Simulation summary

trigonal CuIn₂Ni₂ [P3̄m1, No. 164] by MACE-MPA-0 (machine-learned potential) -> enthalpy of formation -0.1 eV/atom
trigonal MoNbS₆Sn [P3m1, No. 156] by SOGGA (remark: doubtful: it includes the strain energy of another functional's geometry) -> enthalpy of formation -0.7 eV/atom
CuFeSb [P4/nmm] by LDA+SOC -> near-Fermi-level density of states (DOS, window half-width ≈ 0.2 eV) 0.854 states/eV per atom, largest on-site spin moment 1.956 Bohr magnetons, largest absolute orbital contribution to an atom's magnetic moment 0.076 Bohr magnetons; vs experiment: ordered moment = 1.5 μB (for Fe, neutron powder diffraction)
monoclinic MoS₄Sn [Cm, No. 8], lattice fixed to that of SnMoSe₄ by r²SCAN+rVV10 -> nearest-neighbor distance averaged over all atoms 2.463 Å, average distance from the S site to its first coordination shell 2.515 Å